Q: What does MACE-MPA-0 (machine-learned potential) give for Y2InGaO6 [R3] (remark: without LO-TO splitting)?
A: The top zone-centre optical mode is 584 cm-1.

Q: What does PBEsol give for tetragonal WTiO$_{4}$ [P$\bar{4}$2$_{1}$m] (+3% biaxial strain in the (001) plane)?
A: The V/N is 11.2 Å3/atom.

Task: estimate the PBE result for tetragonal HfZrSe$_{4}$ [I$\bar{4}$m2] (+3% uniaxial strain along [001]).
Answer: minimum optical phonon frequency ω$_{min}$ at the Γ point (imaginary modes negative) -29.90 cm-1

Task: estimate the LDA result for a two-dimensional crystal of ScSbSeSTe.
Answer: computed lowest direct bandgap 1.405 eV

Q: What does BLYP give for a sheet of W2ReS6?
A: The enthalpy of formation is -0.66 eV per atom.

Q: What does revPBE give for Mg4SeTe3 [P3m1] (-1% biaxial strain in the (0001) plane)?
A: The computed lowest direct bandgap is 2.071 eV.

Q: What does LDA give for trigonal Cd$_{3}$SeTe$_{2}$ [P3m1]?
A: The cell length a is 4.429 Å, the lattice constant c is 10.82 Å, the density ρ is 6.063 g cm⁻³ and the mean nearest-neighbour distance is 2.680 Å.

Q: What does PET-OMat-S (machine-learned potential) give for monoclinic ScIn$_{3}$Al$_{2}$N$_{6}$ [Cm] (remark: without LO-TO splitting)?
A: The top zone-centre optical mode is 672 cm-1.

Q: What does PBEsol give for orthorhombic CoNi$_{3}$Si$_{8}$ [Cmmm] (+3% uniaxial strain along [010])?
A: The maximum first-shell Co–neighbour separation r$_{max}$ is 2.303 Å and the strain averaged over the two transverse directions is -1.088 %.

Q: What does PBE give for CaScFe4 [F-43m]?
A: The net magnetic moment μ is 0.91 Bohr magnetons per atom.

Task: estimate the HSE06 result for trigonal InF$_{3}$ [P$\bar{3}$m1].
Answer: computed lowest direct bandgap 5.947 eV
Experiment gives InF3 (R-3c) a band gap of 8.2 eV.

Task: estimate the PET-OMAD-S (machine-learned potential) result for trigonal CdZnO$_{2}$ [P3m1] (-1.5% biaxial strain in the (0001) plane).
Answer: E$_{strained}$ − E$_{unstrained}$ 2.876 meV/atom and average in-plane stress (tensile positive) -2.162 GPa

Task: estimate the GFN1-xTB (tight binding) result for orthorhombic NiSi [Pnma] (+2.4% uniaxial strain along [001]) (remark: doubtful: it relaxed to a cell whose proportions differ from the given one's by over 8%).
Answer: E$_{strained}$ − E$_{unstrained}$ 2.196 meV/atom and applied uniaxial stress (σ > 0 for tension) 1.560 GPa

Task: estimate the PBEsol result for orthorhombic Mg$_{2}$RuO$_{4}$ [Cmce].
Answer: enthalpy of formation -1.77 eV per atom

Task: estimate the r2SCAN result for hexagonal ZnTe [P6$_{4}$22] (+2.25% biaxial strain in the (0001) plane).
Answer: V/N 26.4 Å3/atom
In experiments on unstrained ZnTe (F-43m), the volume is 28.22 Å³/atom (diffraction).

Q: What does r2SCAN give for Ag2S [P21/m] (remark: doubtful: it includes the strain energy of another functional's geometry)?
A: The energy per atom referenced to the Cmcm structure is 0.21 meV/atom.

Task: estimate the PBEsol result for spinel CdCr$_{2}$S$_{4}$ (spins alternating (001) planes).
Answer: computed bandgap 0.85 eV
As measured, CdCr2S4 (spinel, Fd-3m) has an optical gap of 1.6 eV (300 K, approximate).

Q: What does r2SCAN give for 2H-CuAlO$_{2}$ (-1.2% biaxial strain in the (0001) plane)?
A: The minimum optical phonon frequency ω$_{min}$ at the Γ point (imaginary modes negative) is 77.25 cm-1.

Q: What does HSE06@PBE give for a two-dimensional crystal of Sb$_{2}$Te$_{3}$ (+1% uniaxial strain in its plane, at right angles to a shortest lattice vector)?
A: The IP is 4.95 eV.

Task: estimate the Stillinger-Weber (force field) result for Cd3ZnSe4 [Pm].
Answer: V/N 26.4 Å3/atom

Task: estimate the r²SCAN+D3(BJ) result for monoclinic Zn$_{3}$Al$_{2}$SnO$_{8}$ [Cm] (remark: doubtful: it includes the strain energy of another functional's geometry).
Answer: enthalpy of formation -2.28 eV per atom

Task: estimate the PBEsol result for 4H-ZnS.
Answer: minimum optical phonon frequency ω$_{min}$ at the Γ point (imaginary modes negative) 56.90 cm-1

Q: What does PBE give for SrCaO2 [P-6m2] (remark: doubtful)?
A: The electron effective mass is 0.80 m_e.

Task: estimate the WC result for monoclinic Hf$_{3}$SiO$_{8}$ [P2/m] (at 3 GPa).
Answer: computed bandgap 2.88 eV